formula; symmetry; system; functional; remark; result; experimental value
Ba₂SSe₂; Cmc2₁; -; DFT (r2SCAN); -; "relative permittivity ε_r (electronic contribution, averaged over directions) 6.011; direction-averaged n(0) 2.452"; -
GaAs; P63/mmc; -; DFT (r2SCAN); -; "near-Fermi-level density of states (DOS, window half-width ≈ 0.2 eV) 0.387 states/eV per atom; average band velocity magnitude at E_F 8.337 10⁵ m/s; energy relative to zinc blende 454.8 meV per atom"; -
intermetallic Ta₂Co; I4/mcm; -1% biaxial strain in the (001) plane; DFT (LDA); -; near-Fermi-level density of states (DOS, window half-width ≈ 0.2 eV) 0.840 states/eV per atom; -
intermetallic LaCo₃Pd₂; Cmmm; -2% uniaxial strain along [010]; r2SCAN+rVV10; -; V/N 16.0 Å³/atom; -
MgSe₃Te₂Zn₄; Cm; +2% biaxial strain in the (001) plane, other dimensions held; DFT-PBEsol; without LO-TO splitting; highest phonon wavenumber at q = 0 (without LO–TO splitting) 274 cm-1; -
GeLa₂Ru₂Si; Imma; -; HISS; -; V/N 21.9 Å³/atom; -
intermetallic AgSn; P4/nmm; -; AM05; -; V/N 21.1 Å³/atom; -
magnesium ruthenium oxide (MgRuO₄); P2/c; -; DFT-PBEsol; -; theoretical band gap E_g 0.00 eV; -
lead aluminum niobium oxide (Pb₂AlNbO₆); Fm-3m; +1.2% shear strain between [001] and [110]; DFT-PBEsol; -; "elastic strain energy 0.579 meV per atom; shear stress component 1.290 GPa"; -
B2 RuAl; Pm-3m; +4.5% shear strain between [001] and [110]; DFT (r2SCAN); -; lowest Γ-point phonon frequency excluding acoustic modes (imaginary reported as negative) 294.0 cm-1; -
AsAuS₂; Pm; -; rev-vdW-DF2; -; bulk modulus K 24 GPa; -
barium ruthenium gallium oxide (Ba₂RuGaO₆); Fm-3m; -; DFT (r2SCAN); not the ground state; maximum spin magnetic moment on a single atom 1.712 μB; -
3R-S₂W; R3m; -1.6% uniaxial strain along [1-100]; HSE06+D3; -; V/N 17.8 Å³/atom; unstrained S2W (R3m): volume = 17.74 Å³/atom (diffraction)
LaSc2F3At6; Cm; -; HSE06+D3(BJ); -; "theoretical smallest valence-to-conduction band gap at the same k-point 2.157 eV; harmonic mean of the directional hole effective masses 0.408 m_0; modulus of rigidity (Hill average) 13.68 GPa; VRH-averaged elastic modulus E 36.29 GPa; ν_VRH 0.326"; -
Hf2AlC; R3m; -; HSE12; -; V/N 16.6 Å³/atom; -
potassium indium fluoride (KIn₂F₇); Cmmm; -; hybrid DFT (HSE06); -; theoretical band gap E_g 6.19 eV; -
niobium zirconium nitride (NbZrN); P4/nmm; -; hybrid DFT (HSE06); -; theoretical band gap E_g 0.00 eV; -
indium aluminum phosphide (InAl₂P₃); Imm2; at 4 GPa; DFT (r2SCAN); -; "a 3.906 Å; cell length b 11.72 Å; lattice parameter c 5.530 Å; ρ 3.433 g/cc; avg. NN distance r_NN 2.358 Å; smallest first-neighbour distance of aluminum 2.327 Å"; -
BaCu2S2; I41/amd; -1% biaxial strain in the (001) plane; DFT-PBEsol; without LO-TO splitting; highest phonon wavenumber at q = 0 (without LO–TO splitting) 401 cm-1; -
Mg3Pt2PdGa3; P-62m; -; r2SCAN+SOC; -; V/N 16.8 Å³/atom; -
HgMn₃S₂Se₂; R3m; -; SevenNet-0 (machine-learned potential); not the ground state; "modulus of rigidity (Hill average) 12.54 GPa; VRH-averaged elastic modulus E 34.84 GPa; C11 71.49 GPa; C12 43.63 GPa; C13 40.03 GPa; C33 79.96 GPa"; -
intermetallic Hf₃Zr; P-6m2; -; PET-OMat-S (machine-learned potential); -; lowest Γ-point phonon frequency excluding acoustic modes (imaginary reported as negative) 54.63 cm-1; -
Ba₂CrNbOS₅; I4mm; -; DFT-PBEsol; not the ground state; V/N 20.0 Å³/atom; -
W2TiMoS8; P3m1; -; rVV10; -; V/N 18.8 Å³/atom; -
intermetallic ScAuAg; P4/mmm; -; DFT (r2SCAN); -; near-Fermi-level density of states (DOS, window half-width ≈ 0.4 eV) 0.354 states/eV per atom; -
BaNbO₆ScSr; Cm; -0.5% biaxial strain in the (001) plane; DFT (r2SCAN); -; "lowest Γ-point phonon frequency excluding acoustic modes (imaginary reported as negative) 23.79 cm-1; relative permittivity ε_r (electronic contribution, averaged over directions) 4.636; direction-averaged n(0) 2.153"; -
VTaMoRu; P4mm; -; DFT-PBEsol; -; room-temperature resistivity 12.9 micro-ohm cm; -
niobium tungsten silicide (Nb₂WSi₆); C222; -; DFT (r2SCAN); -; ΔE_f -0.44 eV/atom; -
Br₅Ge₄I₃; Cm; -; optB88-vdW; -; theoretical band gap E_g 1.98 eV; -
Hf2TaIr; P4/mmm; on the lattice of Hf2TaNi; DFT (r2SCAN); -; "near-Fermi-level density of states (DOS, window half-width ≈ 0.2 eV) 0.878 states/eV per atom; average band velocity magnitude at E_F 3.505 10⁵ m/s; Drude plasma energy ħω_p averaged over directions 4.629 eV; Drude plasma frequency for light polarized in the basal plane 5.220 eV; Drude plasma energy ħω_p along the c axis 3.129 eV; ⟨ρλ⟩ (orientational average) 9.288 10⁻¹⁶ Ω m²"; -
HfS₄Se₂Zr₂; P-3m1; -; HISS; -; theoretical smallest valence-to-conduction band gap at the same k-point 2.447 eV; -
CdI2-type Se₂Sn; -; -; PBEsol+D3(BJ); -; V/N 23.8 Å³/atom; volume = 25.64 Å³/atom (diffraction)